Simulation summary

B1 CaTe; DFT (PBE); cell volume per atom 32.8 Å³ per atom; vs observed: volume 31.93 Å³/atom (diffraction)
Cu2AlGaO4 (space group P-3m1); DFT (PBE); cell volume per atom 10.8 Å³ per atom
O4 Si1 Ti1 (space group F-43m); MACE-MPA-0 (machine-learned potential); Hill-averaged shear modulus GH 26.73 GPa; E_VRH 73.94 GPa; isotropic Poisson ratio (VRH) 0.383; longitudinal wave speed cL in a polycrystal 8.711 km s⁻¹; transverse acoustic velocity vT in polycrystalline form 3.796 km s⁻¹; Debye temperature (elastic) 463.5 K
TiN (space group Fm-3m), on the lattice of ZrN; WC; density of states within about 0.2 eV of the Fermi energy 0.579 states/eV per atom; average vF 5.521 10⁵ m/s
SnSi3Ge4 (space group P-43m), +2% biaxial strain in the (001) plane, other dimensions held; HSE06@PBE; computed E_gap 0.59 eV
Al4 Au1 Cu1 (space group Cccm); MACE-MPA-0 (machine-learned potential); formation energy per atom -0.19 eV/atom
Se6 Ta1 Te2 W3 (space group Pm); r2SCAN meta-GGA (remark: doubtful); density of states within about 0.4 eV of the Fermi energy 0.256 states/eV per atom
Bi1 O4 Sb1 (space group Cmcm); DFT-LDA; cell volume per atom 13.4 Å³ per atom; vs observed: Bi1 O4 Sb1 (C2/c): volume 12.86 Å³/atom (293 K, diffraction)
CoTi (space group Pm-3m); PET-OMat-S (machine-learned potential); longitudinal wave speed cL in a polycrystal 5.849 km s⁻¹; transverse acoustic velocity vT in polycrystalline form 3.046 km s⁻¹; Debye temperature (elastic) 428.8 K; vs observed: Debye temperature 400 K (from elastic constants, quoted from Siethoff)
Fe7 Pt1 (space group Cmmm); DFT (PBEsol); crystallographic density Dx 10.26 g/cc; mean distance to the closest neighbouring atom 2.456 Å; lattice constant a 5.768 Å; cell length b 8.137 Å; cell length c 4.040 Å; average nearest-neighbor distance at the 8-coordinate Pt site 2.514 Å
LaAu3InAl (space group P2/m); RPBE; density of states within about 0.2 eV of the Fermi energy 0.461 states/eV per atom
O6 Sn1 Sr2 Zr1 (space group I4/m), using the Ba2ZrSnO6 cell parameters; PBE0@PBE; computed E_gap 6.19 eV